formula, symmetry, case, method, remark, result, expt.
PtMn3F8, "P-42m, tetragonal", cell parameters taken from Mn3NiF8, GGA-PBEsol, -, average nearest-neighbour interatomic distance 2.215 Å; average Pt-site bond length (4 nearest neighbors) 2.301 Å, -
AlSc2Ga3N6, P3m1, -, PET-MAD-S 1.6 (machine-learned potential), -, elastic modulus C44 115.6 GPa; VRH Poisson's ratio 0.257; longitudinal sound speed in the polycrystalline material 8.548 km/s; transverse sound velocity vt of the polycrystalline aggregate 4.888 km/s; elastic Debye temperature θD 755.2 K, -
Sr3Sb4, "Fdd2, orthorhombic", -, r2SCAN+rVV10, doubtful: it includes the strain energy of another functional's geometry, E_form -1.0 eV/atom, -
Al2GaIn2P5, "R3m, rhombohedral", "+3.6% [1-100] uniaxial strain, lateral dimensions fixed", r²SCAN, doubtful, low-frequency dielectric constant 12, -
LiNaS2, "P63/mmc, hexagonal", under uniaxial strain of -0.8% in the [1-100] direction, GGA-PBEsol, -, direction-averaged hole mass mh (harmonic mean) 0.680 mₑ; total energy per atom referenced to zero strain 0.198 meV atom⁻¹; σ_uniaxial (tensile > 0) -0.362 GPa, -
GeSiN2O, "Cm, monoclinic", (100) in-plane biaxial strain of -2.25%, HSE06, -, computed E_gap 5.5 eV, -
CaBaF2Cl2, "R-3m, rhombohedral", external pressure of 1 GPa, LDA, -, computed E_gap 3.1 eV, -
Mg2Pb, Fm-3m, -1.5% biaxial strain in the (001) plane, GGA-PBE, without LO-TO splitting, highest phonon wavenumber at q = 0 (without LO–TO splitting) 204 cm-1, -
In2RhLi, "Fm-3m, cubic", -, r²SCAN, -, density of electronic states g(E) within roughly 0.2 eV on either side of the Fermi level 0.351 states/eV per atom; average band velocity magnitude at EF 9.515 10⁵ m/s, -
C49 TiSi2, Cmcm, +1% biaxial strain in the (010) plane, PET-MAD-S 1.6 (machine-learned potential), -, total energy per atom referenced to zero strain 2.844 meV atom⁻¹; average in-plane stress (tensile positive) 3.247 GPa, -
wurtzite MgSe, P63mc, -, HSE06@PBE, -, computed minimum direct band gap 3.576 eV, "MgSe (zinc blende, F-43m): band gap = 4.05 eV (300 K)"
ZnMgO2, "P3m1, trigonal", -, PET-OMat-S (machine-learned potential), -, V/N 12 Å³/atom, -
Zr3HfSe8, "P-4m2, tetragonal", -, GGA-PBE, -, conduction-band effective mass 0.52 mₑ, -
CaCdZn, Ima2, -3% biaxial strain in the (001) plane, PET-OMAD-S (machine-learned potential), -, total energy per atom referenced to zero strain 12.87 meV atom⁻¹; average in-plane stress (tensile positive) -3.126 GPa, -
TiHfPb2O6, "P4/mmm, tetragonal", -, GGA-PBEsol, -, ρ 9.409 g/cm3; average nearest-neighbour interatomic distance 2.137 Å; length of lattice vector a 4.035 Å; c-axis lattice parameter 7.985 Å; average Ti-site bond length (6 nearest neighbors) 1.982 Å, -
NbCuO3, "R3c, rhombohedral", -, GGA-PBE, without LO-TO splitting, highest phonon wavenumber at q = 0 (without LO–TO splitting) 774 cm-1, -
MoW3S8, -, free-standing 2D crystal, PW91, -, E_vac − E_CBM 4.1 eV, -
B2 ScAg, Pm-3m, -, PBE+D2, -, elastic modulus C44 36.34 GPa; VRH Poisson's ratio 0.323; longitudinal sound speed in the polycrystalline material 4.499 km/s; transverse sound velocity vt of the polycrystalline aggregate 2.302 km/s; elastic Debye temperature θD 281.4 K, -
Al6GaPAs6, "Imm2, orthorhombic", +4.5% [010]/[100] shear strain, LAK, -, computed minimum direct band gap 1.991 eV, -
Sr3GeSe4, "Pm-3m, cubic", -, PET-MAD-S 1.6 (machine-learned potential), without LO-TO splitting, highest phonon wavenumber at q = 0 (without LO–TO splitting) 168 cm-1, -
W2S3Se, "P3m1, trigonal", -, PBE+rVV10L, -, E_form -0.8 eV/atom, -
nickel monosilicide, "Pmmn, orthorhombic", -, optB86b-vdW, -, E_form -0.4 eV/atom, NiSi (Pnma): formation enthalpy = -20.6 kcal/mol (298 K)
CaMn3V4O12, Im-3, -, PW91, doubtful: it includes the strain energy of another functional's geometry, E_form -2.2 eV/atom, -
YScGa4Al2N8, I-4m2, -, GGA-PBE, -, computed minimum direct band gap 2.206 eV, -
TiWC, P3m1, -, GGA-PBEsol, -, E_form -0.5 eV/atom, -
tetradymite-type Sb2SeTe2, -, under uniaxial strain of +1.5% in the [11-20] direction, B3LYP, doubtful: the gap is so narrow that the bands may be crossed or inverted, computed E_gap 0.0 eV, "unstrained Sb2SeTe2 (R-3m): band gap = 0.34 eV (296 K, optical transmission)"
RuTiO3, "R3c, rhombohedral", external pressure of 7.5 GPa, PW91, -, computed minimum direct band gap 0.422 eV, -
Co9S8, Fm-3m, +2% biaxial strain in the (001) plane, r²SCAN, -, V/N 14 Å³/atom, unstrained Co9S8 (Fm-3m): volume = 14.39 Å³/atom (diffraction)
nickel, "Fm-3m, cubic", -, r²SCAN, -, elastic modulus C12 173.8 GPa; elastic modulus C44 148.3 GPa; largest single-site spin moment (m_max) 0.797 μ_B; VRH Poisson's ratio 0.287; longitudinal sound speed in the polycrystalline material 6.288 km/s; transverse sound velocity vt of the polycrystalline aggregate 3.439 km/s, "C12 = 147 GPa (single crystal, bulk value, ultrasonic), C44 = 124.7 GPa (fcc), ordered moment = 0.62 μB (for Ni, neutron scattering), Poisson's ratio = 0.31 (fcc), longitudinal speed of sound = 5850 m/s, or 5.85 km/s, transverse speed of sound = 3 km/s (approximate)"
Sn2Ge2S7Se, "P3m1, trigonal", external pressure of 8 GPa, PET-OMAD-S+D3(BJ) (machine-learned potential), -, V/N 17 Å³/atom, -
AlCu2ScO4, "P-3m1, trigonal", -, HSE03, -, computed E_gap 3.3 eV, -
Al8AsP3Sb4, "R3m, rhombohedral", -, GGA-PBEsol, -, conduction-band effective mass 0.18 mₑ, -